First-principles data

- Cs2Hg6S7 (P42nm): BEEF-vdW formation energy -0.34 eV per atom
- cobalt(II) bromide (P3̄m1, no. 164), r2SCAN-D4 optimized structure: hybrid DFT (HSE06) (remark: on the structure from r²SCAN+D4) electronic permittivity 4.02
- tetraindium triselenide (Pnnm, no. 58): vdW-DF-cx formation energy -0.41 eV per atom
- marcasite-type ruthenium diarsenide (Pnnm, no. 58), r2SCAN-optimized structure: G0W0@r2SCAN calculated least direct gap 1.11 eV
- ThSi2-type barium digermanide (I4₁/amd, no. 141): revPBE volume 29.5 Å³ per atom; vs experiment: volume = 27.93 Å³/atom (diffraction)
- praseodymium aluminate (R3̄c, no. 167): hybrid DFT (HSE06) elastic constant C33 427 GPa, elastic constant C44 127 GPa, elastic constant C66 117 GPa
- Pt (Fm-3m): revPBE+D3 longitudinal speed of sound 4.20 km/s, transverse speed of sound 1.79 km/s, Debye temperature 244 K; vs experiment: longitudinal speed of sound = 3.96 km/s (298 K), transverse speed of sound = 1.67 km/s (polycrystal, 293 K), Debye temperature = 229 K
- UAl3 (Pm-3m): B3LYP volume 20.6 Å³ per atom; vs experiment: volume = 19.23 Å³/atom (diffraction)
- AlH3 (R-3c), on the r2SCAN structure: RPA cohesive energy 2.64 eV per atom; vs experiment: cohesive energy = 2.67 eV per atom
- I₆TeTl₂ (P2₁/c, no. 14): B3LYP (remark: it relaxed far from the starting structure) calculated least direct gap 2.92 eV; vs experiment: optical gap = 1.47 eV (optical)
- Rh2VSn (I4/mmm): BEEF-vdW lattice constant a 4.113 Å, lattice constant c 7.387 Å; vs experiment: a = 4.062, c = 7.291 Å (diffraction)
- AlLiO₆Si₂ (C2/c, no. 15): DFT (LDA) lattice constant a 9.436 Å, lattice constant b 8.299 Å, lattice constant c 5.180 Å, cell angle β 110.54 degrees; vs experiment: a = 9.465, b = 8.393, c = 5.219 Å (single crystal, single-crystal XRD at ambient pressure, on the paper's own axes)
- 1T-zirconium diselenide (P3̄m1, no. 164): r2SCANh calculated band gap 1.26 eV; vs experiment: band gap = 1.12 eV (single crystal, optical absorption)
- rhombohedral boron carbide: r2SCAN0 volume 7.3 Å³ per atom
- CuGa₃K₂Se₆ (C2/c, no. 15): rVV10 volume 27.1 Å³ per atom; vs experiment: volume = 26.18 Å³/atom (293 K, diffraction)
- copper sulfate (Pnma, no. 62): AM05 lattice constant a 8.350 Å, lattice constant b 6.733 Å, lattice constant c 4.988 Å; vs experiment: a = 8.396, b = 6.676, c = 4.827 Å (100 K, diffraction, on the paper's own axes)
- AlCTi₂ MAX phase (P6₃/mmc, no. 194): revTPSS longitudinal speed of sound 8.71 km/s, transverse speed of sound 5.47 km/s, Debye temperature 749 K; vs experiment: longitudinal speed of sound = 8.53 km/s (by ultrasonic pulse echo, on a polycrystal), transverse speed of sound = 5.423 km/s (polycrystal, resonant ultrasound spectroscopy), Debye temperature = 732 K (polycrystal, from elastic constants, ultrasonic speeds of sound)
- CdNa₂S₄Sn (C2, no. 5), r2SCAN+rVV10 optimized structure: PBE0 calculated band gap 3.65 eV
- SnGeS3 (P21/c), on the r2SCAN+rVV10 structure: G0W0@PBE calculated least direct gap 2.52 eV; vs experiment: band gap = 2.23 eV
- Cu₄O₃ (I4₁/amd, no. 141), r2SCAN-optimized structure: hybrid DFT (HSE06) calculated band gap 2.50 eV; vs experiment: Cu4O3 (paramelaconite, I41/amd): optical gap = 1.75 eV (298 K, approximate, sputtered film, direct allowed transition assumed, Tauc plot)
- zinc chromite (Fd3̄m, no. 227), geometry optimized at the r²SCAN+U level: DFT-PBEsol (remark: on the structure from r²SCAN+U, of the electrons alone, at long wavelengths) refractive index 2.52, birefringence 0.000
- Bi₃CsSe₅ (Pnma, no. 62): optB88-vdW formation energy -0.61 eV per atom
- t-selenium: r2SCAN0 calculated least direct gap 3.36 eV; vs experiment: smallest direct gap = 1.95 eV (at an unstated temperature)
- C15 Al₂Ca (Fd3̄m, no. 227): DFT-PBE lattice constant a 8.014 Å; vs experiment: a = 8.02 Å (C15 Laves)